Formula; Symmetry; System; Method; Result; observed
CsCo₂P₂; I4/mmm; -; r²SCAN, from the Fermi surface; directionally averaged Drude plasma energy 3.15 eV; -
NaBiP2Se6; P21; -; r2SCAN meta-GGA; calculated E_gap 2.0 eV; -
TiMo₂Si₆; Fmmm; -; r2SCAN meta-GGA; B0 193 GPa; -
ordered Mg₀.₇₅Hg₀.₂₅As₄; C2; -; r2SCAN meta-GGA; "calculated density 5.13 g/cm^3; formation energy with respect to competing phases 20 meV per atom; cohesive energy of the solid 2.79 eV/atom"; -
Cs₂Te₃; Cmc2₁; -; r²SCAN+rVV10; "calculated density 4.83 g/cm^3; formation energy with respect to competing phases -15 meV per atom; cohesive energy of the solid 2.74 eV/atom"; -
HgIn2Se4; Fd-3m; (310) surface; r²SCAN+rVV10; surface formation energy 0.5 J/m2; -
Pd3SnO8; P21/c; temperature: 900, carriers: electrons, doping: 19; AMSET, without screening, in r²SCAN with spin-orbit coupling; n-type Seebeck coefficient S (10¹⁹ cm⁻³, 900 K, AMSET) -641 μV K⁻¹; -
Sc₂SbTe; R-3m; -; G0W0@r²SCAN; "G0W0 quasiparticle lifetime of electrons 2 eV above the Fermi level 1.7 fs; inelastic mean free path of electrons at 2 eV from one-shot GW 0.5 nm; inelastic mean free path of electrons at 5 eV from one-shot GW 0.8 nm; hot-hole lifetime at 2 eV (G0W0) 11.6 fs; G0W0 hole inelastic mean free path at 2 eV 4.9 nm"; -
ordered Ge₀.₁₂₅Si₀.₈₇₅O₂; P3₁21; -; HSE06 hybrid DFT; "calculated Eg (with SOC) 7.24 eV; calculated density 2.76 g/cm^3; formation energy with respect to competing phases 15 meV per atom"; -
wurtzite BeTe; -; (11-20) slab; r²SCAN+rVV10; surface formation energy 0.5 J/m2; -
TiMoC₂; I4₁/amd; -; isotropic Eliashberg theory in PBEsol; superconducting critical temperature Tc from the isotropic Eliashberg equations 19.6 K; -
ordered ZnSn₀.₅Si₀.₅N₂; Pmn2₁; (010) slab; r2SCAN meta-GGA; IP 5.4 eV; -
ordered Hf₀.₇₅Zr₀.₂₅O₂; Pnnn; -; r2SCAN meta-GGA; "clamped-ion dielectric permittivity ε(∞) 4.82; lowest optical phonon frequency 64 cm^-1; top of the phonon spectrum at Γ with the LO–TO correction applied 733 cm^-1"; -
Zr3SnO8; Pc; -; HSE06 hybrid DFT; cell volume per atom 12 Å³ per atom; -
Sr₃MgSi₂O₈; C2/c; -; r2SCAN meta-GGA; cell volume per atom 13 Å³ per atom; Sr3MgSi2O8 (P21/c): volume = 12.78 Å³/atom (diffraction)
KZr₂Ni₂BiSb₂; P3m1; -; r2SCAN meta-GGA; B0 56 GPa; -